Task: estimate the PBEsol result for silver platinum boride (AgPt3B) (P6/mmm, hexagonal).
Answer: volume 14.3 Å³ per atom

Task: estimate the PBE result for the Ti-Pt-Ni-Ga compound Ti6PtNi6Ga16 (Fm-3m, cubic).
Answer: volume 14.7 Å³ per atom

Task: estimate the PBEsol result for Zr3Co3Ge2Si (P-6).
Answer: volume 14.8 Å³ per atom

Q: What does r2SCAN give for calcium iron molybdenum antimonide (Ca2FeMoSb4) (P-4m2, tetragonal) (at p = 6 GPa)?
A: The volume is 22.5 Å³ per atom.

Q: What does PBE+D3(BJ) give for WS2 (P-3m1)?
A: The volume is 17.3 Å³ per atom.
Measurements on WS2 (R3m) find a volume of 17.74 Å³/atom (diffraction).

Task: estimate the PET-MAD-S 1.6 (machine-learned potential) result for ordered Hf0.25Ti0.75 (Imm2, orthorhombic).
Answer: volume 18.8 Å³ per atom

Task: estimate the PET-OMat-S (machine-learned potential) result for In2GaAlN4 (Cm) (-0.75% uniaxial strain along [100]).
Answer: volume 13.5 Å³ per atom

Task: estimate the r2SCAN result for face-centered cubic Rh.
Answer: volume 13.8 Å³ per atom
As measured, it has a volume of 13.75 Å³/atom (diffraction).

Task: estimate the r2SCAN result for orthorhombic OsB2 (Pmmn, orthorhombic).
Answer: volume 9.2 Å³ per atom
Experiment gives it a volume of 9.14 Å³/atom (diffraction).

Q: What does PBE give for the Au-In-Bi compound Au4InBi (P-6m2, hexagonal) (at p = 8 GPa)?
A: The volume is 19.8 Å³ per atom.

Q: What does PBEsol give for titanium tungsten silicide (TiWSi4) (Amm2, orthorhombic)?
A: The volume is 13.9 Å³ per atom.

Task: estimate the PBEsol result for the Nb-Mo-Al compound NbMoAl6 (P-6m2, hexagonal) (at p = 2.5 GPa).
Answer: volume 15.0 Å³ per atom

Task: estimate the MACE-MPA-0 (machine-learned potential) result for the Ti-Ir-Co compound Ti4Ir7Co (C2/m, monoclinic).
Answer: volume 15.5 Å³ per atom

Task: estimate the PBEsol result for the Mn-Hg-Pb compound Mn4HgPb (P-6m2, hexagonal) (remark: not the ground state).
Answer: volume 16.3 Å³ per atom

Task: estimate the PET-MAD-S 1.6 (machine-learned potential) result for hafnium tungsten antimonide (Hf3W3Sb2) (R32, rhombohedral).
Answer: volume 18.6 Å³ per atom

Q: What does PBEsol give for indium antimonide (InSb) (P4/mmm, tetragonal) (at p = 0.5 GPa)?
A: The volume is 27.8 Å³ per atom.
Measurements on InSb (F-43m) at ambient pressure find a volume of 34.12 Å³/atom (diffraction).